ZrSnO4 (Cmmm, orthorhombic) | DFT-PBEsol | calculated minimum vertical band gap: 2.120 eV
In5GaSe6, two-dimensional structure, strained +1.5% along both in-plane axes | PBE0@PBE | calculated minimum vertical band gap: 2.648 eV
CuAsF4 (R-3m, rhombohedral) | HSE03 | calculated minimum vertical band gap: 1.854 eV
In2GeSiO7 (Cm, monoclinic) | DFT-r2SCAN | calculated minimum vertical band gap: 3.198 eV
MgGeN2 (R3m, rhombohedral), pressure: 5 GPa | DFT-HSE06 | calculated minimum vertical band gap: 1.556 eV [experiment: MgGeN2 (Pna21): band gap = 4.28 eV (film, optical transmittance)]
RuFeTe2Se2 (P2/m, monoclinic), +1.5% biaxial strain parallel to (100) | DFT-HSE06 (remark: doubtful) | calculated minimum vertical band gap: 1.045 eV
KLaBiTaO6 (P4mm) | LAK | calculated minimum vertical band gap: 2.001 eV
Al2Te3, two-dimensional structure | DFT-r2SCAN (remark: doubtful: the gap is so narrow that the bands may be crossed or inverted) | calculated minimum vertical band gap: 0.575 eV
rhombohedral AgBiSe2 (R-3m, rhombohedral), uniaxially strained by +1.2% along [11-20] | DFT-PBE (remark: doubtful: the gap is so narrow that the bands may be crossed or inverted) | calculated minimum vertical band gap: 0.749 eV
HfS2, sheet, on the lattice of PtS2 | DFT (LDA) | calculated minimum vertical band gap: 1.858 eV
Mg2ZnO3 (I4/mmm), +1.5% biaxial strain in the (001) plane, other dimensions held | DFT-HSE06 | calculated minimum vertical band gap: 4.877 eV
zinc-blende Si0.5Ge0.5, -0.8% biaxial strain parallel to (001) | GW (G0W0 from PBE) | calculated minimum vertical band gap: 2.657 eV